| formula | space group | case | measured | method | remark | result |
|---|---|---|---|---|---|---|
| ZrSnS4 | P2/m | sheet, 2 layers | - | PBE+D3(BJ) | - | average nearest-neighbor distance 2.557 angstrom; height difference Δz between the highest and lowest atoms 8.744 angstrom; mean interlayer spacing ⟨d⟩ 5.790 angstrom |
| ZrTiSi4 | F222 | Hf substituting for Zr, 1 in 6 | - | PET-OMat-S (machine-learned potential) | - | energy of substitution 0.2 eV |
| ordered In0.75Ga0.25Te0.25Se0.75 | P3m1 | Ge dopant on an In site (next to 1 In and 3 Te), 1 in 12 | - | PBE+D3(BJ) | doubtful: the moment doesn't fit the electron count, so bands are partly filled on this k-mesh | computed HOMO-LUMO gap 0.000 eV |
| AgCu3Ni2 | Amm2 | - | - | r2SCAN+rVV10 | doubtful | DOS within ~0.4 eV of EF 0.690 states/eV per atom |
| ordered RuGe0.25Si0.75 | R3 | - | - | PBEsol | - | computed largest spacing between adjacent energy levels near the Fermi level 0.219 eV; computed HOMO-LUMO gap 0.219 eV |
| hexagonal CdTe(10-10) surface | - | 8.1 Å film | CdTe (zinc blende, F-43m): electron affinity 4.28 eV (300 K) | PBE0@PBE | - | CBM depth below vacuum 3.5 eV |
| ClINi | R3m | isolated sheet, 2 layers | - | MS2 | - | computed E_gap 0.2 eV |
| O6Pb2SnTi | R3m | neutral Ti antisite on the Pb site (site 2 of 2), 30-atom cell | - | PBEsol | - | computed largest spacing between adjacent energy levels near the Fermi level 1.895 eV; computed HOMO-LUMO gap 0.131 eV |
| GeN4Si2 | P2_1/m | neutral vacancy on the N sublattice (site 2 of 4), 28-atom cell | - | HSE06 | - | computed largest spacing between adjacent energy levels near the Fermi level 2.114 eV; computed HOMO-LUMO gap 0.000 eV |
| LaFePtSi2 | I-4m2 | - | - | MACE-MPA-0 (machine-learned potential) | - | bulk modulus K 112 GPa |
| CdCl2-type NiCl2 | R-3m | sheet, 2 layers | - | r2SCAN0 | - | CBM depth below vacuum 3.1 eV |
| CoRuSi2 | P2_1 | - | - | PET-OMat-S (machine-learned potential) | - | cell volume per atom 12 Å3/atom |
| 3R-MoSSe | R3m | isolated sheet, 3 layers | - | optB86b-vdW | doubtful | CBM depth below vacuum 5.8 eV |
| MoSTe | P-3m1 | isolated sheet, 3 layers | - | HSE06 | - | computed E_gap 0.5 eV |
| C5GeSi5Sn | Pm | - | - | r2SCAN | - | mass per unit volume 4.273 g/cm³; average nearest-neighbor distance 1.956 angstrom; unit cell dimension a 5.771 angstrom; lattice parameter b 3.231 angstrom; c-axis length 8.165 angstrom; β (conventional cell) 90.32 deg |
| ClKO3 phase II(11-20) surface | R3m | 11.4 Å film | bulk ClKO3 (P21/m): band gap 8.0 eV (reflection and photoemission yield spectra) | HSE06@PBE | - | computed Eg^dir 7.016 eV |